[r²SCAN] Hf3Nb2C5 (space group C2/m): unit-cell edge length a = 5.596 Å, length of lattice vector b = 3.231 Å, lattice constant c = 13.35 Å
[PBEsol] Hf2TiCN2 (space group P-3m1): unit-cell edge length a = 3.154 Å, lattice constant c = 7.650 Å
[LDA] InSb-I: unit-cell edge length a = 6.459 Å [lab value: a = 6.48 Å (cubic)]
[PBEsol] CaCoAuAl9 (space group P-6m2), silicon replacing aluminum (10-fold site), 1/18 substitution: unit-cell edge length a = 8.035 Å, lattice constant c = 3.850 Å, mean distance between the dopant and its 10 nearest neighbours = 2.741 Å, ΔV/V (per-atom volumes) = -0.747 %
[PBE+D3(BJ)] HfTe3 (space group P21/m): unit-cell edge length a = 5.867 Å, length of lattice vector b = 3.828 Å, lattice constant c = 9.971 Å, volumetric mass density = 8.404 g/cc, average nearest-neighbor distance = 2.903 Å, lattice angle β of the conventional cell = 97.92 deg [lab value: a = 5.88, b = 3.9, c = 10.063 Å (monoclinic ZrSe3-type, 295 K, powder XRD, on the paper's own axes)]
[PBEsol] LiMnAs (space group P4/nmm): unit-cell edge length a = 4.063 Å, lattice constant c = 6.034 Å [lab value: a = 4.262 Å (10 K, neutron powder diffraction)]
[r²SCAN] ordered ZnS0.75Se0.25 (space group P3m1): unit-cell edge length a = 3.854 Å, lattice constant c = 12.66 Å
[PBE] GeSiO4 (space group Cmmm), B substituting for Si, 1 in 4: unit-cell edge length a = 6.176 Å, length of lattice vector b = 6.288 Å, lattice constant c = 2.799 Å, mean distance between the dopant and its 6 nearest neighbours = 2.000 Å, ΔV/V (per-atom volumes) = 2.140 %
[PBE] MgSeO4 (space group Cmcm), sulfur replacing selenium, 1/6 substitution: unit-cell edge length a = 5.456 Å, length of lattice vector b = 8.285 Å, lattice constant c = 6.677 Å, mean distance between the dopant and its 4 nearest neighbours = 1.498 Å, ΔV/V (per-atom volumes) = -1.470 %
[r²SCAN] Y2Sc2InN5 (space group R3m), lead replacing indium, 1/4 substitution: unit-cell edge length a = 3.337 Å, lattice constant c = 40.55 Å, mean distance between the dopant and its 6 nearest neighbours = 2.361 Å, ΔV/V (per-atom volumes) = 0.493 %
[PBE] HfZrTiN3 (space group P3m1), arsenic replacing nitrogen (next to 3 Hf and 3 Zr), 1/12 substitution: unit-cell edge length a = 3.233 Å, lattice constant c = 7.854 Å, mean distance between the dopant and its 6 nearest neighbours = 2.494 Å, ΔV/V (per-atom volumes) = 6.030 %
[PBEsol] Ti3CrN4 (space group C2/m): unit-cell edge length a = 9.704 Å, length of lattice vector b = 2.963 Å, lattice constant c = 5.100 Å, volumetric mass density = 5.787 g/cc, average nearest-neighbor distance = 2.045 Å, lattice angle β of the conventional cell = 100.1 deg